Formula, Space group, System, Theory, Remark, Result, lab value
GaAl3O6, R-3, R-3 order with 50% unlike pairs, PBE+D3(BJ), doubtful: it includes the strain energy of another functional's geometry, heat of formation -2.74 eV/atom, -
orthorhombic iron diselenide, -, -, r²SCAN, -, a-axis length 4.782 Å; cell length b 5.759 Å; length of lattice vector c 3.583 Å; crystallographic density Dx 7.197 g/cm3; mean nearest-neighbor separation 2.361 Å, "a = 4.788, b = 5.778, c = 3.582 Å (198 K, diffraction, on the paper's own axes), density 7.07 g/cm³ (ferroselite, calculated from unit cell, X-ray density)"
HgBr2, -, sheet, LDA, -, CBM depth below vacuum 4.95 eV, -
Ba₄PbSn₅O₁₅, "P4/mmm, tetragonal", -2% biaxial strain in the (001) plane, PET-OMAD-S (machine-learned potential), -, strain energy 11.62 meV atom⁻¹; ⟨σ∥⟩ (tension positive) -6.965 GPa, -
GaScBN3, P3m1, -, HSE, -, computed minimum direct band gap 3.477 eV, -
thallium tetrafluoroaluminate (TlAlF₄), "I4/mcm, tetragonal", -, HSE06@PBE, -, computed Eg 5.34 eV, -
Hf₂TaNiSi₄, "Pm, monoclinic", -, MACE-MPA-0 (machine-learned potential), -, cell volume per atom 15.4 Å^3/atom, -
ordered Sn₀.₅Si₀.₅O₂, "P6₃, hexagonal", -2% biaxial strain in the (0001) plane, rigid-ion Morse (force field), -, cell volume per atom 21.9 Å^3/atom, -
Mg5Cd3S8, P-4, -, SevenNet-0 (machine-learned potential), -, lowest optical phonon frequency at Γ (imaginary shown as negative) 59.21 cm⁻¹, -
SnHfSe₄, "Cmmm, orthorhombic", -, MACE-MPA-0 (machine-learned potential), -, heat of formation -0.67 eV/atom, -
Nb₂CuAl, "Pmmm, orthorhombic", +1% biaxial strain in the (001) plane, r²SCAN, -, distance from Al to its farthest first-shell neighbor 2.859 Å; lattice strain Δd/d0 of the (001) planes -0.902 %, -
TaMoSe4, P2/m, -, rSCAN, -, density of states within about 0.2 eV of the Fermi energy 0.515 states/eV per atom, -